We ran GW (G₀W₀@PBEsol) on ordered NaBr0.5I0.5 in Imma and found that its calculated minimum direct energy gap is 5.675 eV.
We ran GGA-PBEsol on Ca4AsSe2Cl in I4/mmm (remark: doubtful) and found that its ε(0) is 13.2.
When the erbium molybdenum oxide ErMoO4 in I41/amd is calculated with r²SCAN (remark: doubtful), the magnetic moment per atom is 0.33 μ_B/atom.
When C16H4Cl4N4 in P-1 (at 6 GPa) is calculated with r²SCAN+D3(BJ)-ATM (remark: doubtful), the directional harmonic mean hole mass ⟨1/mh*⟩⁻¹ is 2.335 mₑ.
When intermetallic Pd2Au3In3 in P-62m is calculated with GGA-PBEsol, the ΔHf is -0.35 eV atom⁻¹.
When intermetallic Rh3CoCu6Al2 in Cm is calculated with HSE03, the calculated E_gap is 0.00 eV.
We ran MGGAC on the chromium boride CrB2 in Cmmm (spins parallel) and found that its maximum local spin moment is 2.111 μ_B. Experiment gives CrB2 (hexagonal C32 (AlB2-type), P6/mmm) an ordered moment of 0.5 μB (single crystal, for Cr, neutron scattering).
We ran GFN1-xTB (tight binding) on intermetallic NbW7 in P4/mmm (+3.6% uniaxial strain along [110]) and found that its elastic strain energy is 18.33 meV/atom and its uniaxial stress σ (positive in tension) is 9.398 GPa.
We ran HSE on intermetallic EuCu2Ga2 in P4/nmm and found that its calculated E_gap is 0.00 eV.
When TiVGe2Si2 in F222 is calculated with r²SCAN, the K0 is 148 GPa.
We ran PET-MAD-S 1.6 (machine-learned potential) on Sn6S2PoTe3 in C2/m (+2.25% uniaxial strain along [010]) and found that its cell volume per atom is 31.0 Å³/atom.
We ran RPA@r²SCAN on HgSb2 in P-3m1 and found that its ΔHf is 0.07 eV atom⁻¹.
We ran r²SCAN on intermetallic PtAuAg2 in R-3m and found that its density of states within about 0.2 eV of the Fermi energy is 0.329 states/eV per atom and its Fermi velocity averaged over the Fermi surface is 10.04 10⁵ m/s.
When K2CdSiTe4 in Fmm2 is calculated with GGA-PBEsol, the ΔHf is -0.56 eV atom⁻¹.
We ran r²SCAN on PbSnO3 in R-3 and found that its calculated E_gap is 3.61 eV. When PbSnO3 (Fd-3m) is measured, the band gap is 2.8 eV (powder, UV-vis diffuse reflectance).
When RuC4O4 in Ibam is calculated with r²SCAN+rVV10, the cell volume per atom is 14.8 Å³/atom. Measurements on RuC4O4 (P21/c) find a volume of 15.82 Å³/atom (293 K, diffraction).